Formula; Symmetry; Case; expt.; Functional; Calculated electronic band gap [eV]
Ba3Zr2PbO9; No. 164; -; -; HSE06; 4.42
CsSnTlCl6; No. 149; -; -; evGW@r2SCAN; 4.14
Sc2Hf2O7; No. 12; on the lattice of In2Hf2O7; -; HSE06; 6.00
Sn5ZnS3Se3; R3; on the lattice of Cd5ZnS3Se3; -; TASK; 0.00
TlPSSe2; No. 71; -; -; r2SCAN; 1.40
Rb2Mg2AsSb; No. 99; -; -; HSE06; 1.70
Rh3Sn; No. 221; on the lattice of Ni3Sn; -; TPSS; 0.00
In4Al2As3P3; No. 156; -; -; HSE06; 1.41
Zn6Ag2B; Fm-3m; -; -; HSE06; 0.00
InAlGa2Se6; No. 8; -; -; DD-RSH-CAM+SOC; 1.53
Cd2ZnS3; No. 156; -; -; B1WC; 2.18
La2RuGaSb; P4/mmm; -; -; HSE06; 0.00
MgCd4TeS4; Imm2; -; -; PBE0; 2.40
La3FeSb; No. 99; -; -; HSE06; 0.00
MgBeSn2P2As2; No. 1; -; -; PBEsol+SOC; 0.73
NbNi; No. 123; -; -; HISS; 0.00
ZrMoTi2Si4; No. 6; -; -; HISS; 0.00
AgCd2GaSeS3; No. 8; -; -; HISS; 2.39
Mg3PCl3; Pm; -; -; HSE03; 2.63
MgZnO2; No. 166; -; MgZnO2 (alloy, P63mc): band gap 4.5 eV (film); PBEsol+D3(BJ); 2.76
RbBiSe2; No. 166; -; -; WC; 1.01
CsZnBiF6; No. 149; -0.5% biaxial strain in the (10-10) plane; -; GW (G₀W₀@HSE06); 7.85
Rb2InBr5; No. 123; -; -; PBEsol; 1.65
BaSr; No. 227; -; -; PBEsol; 0.00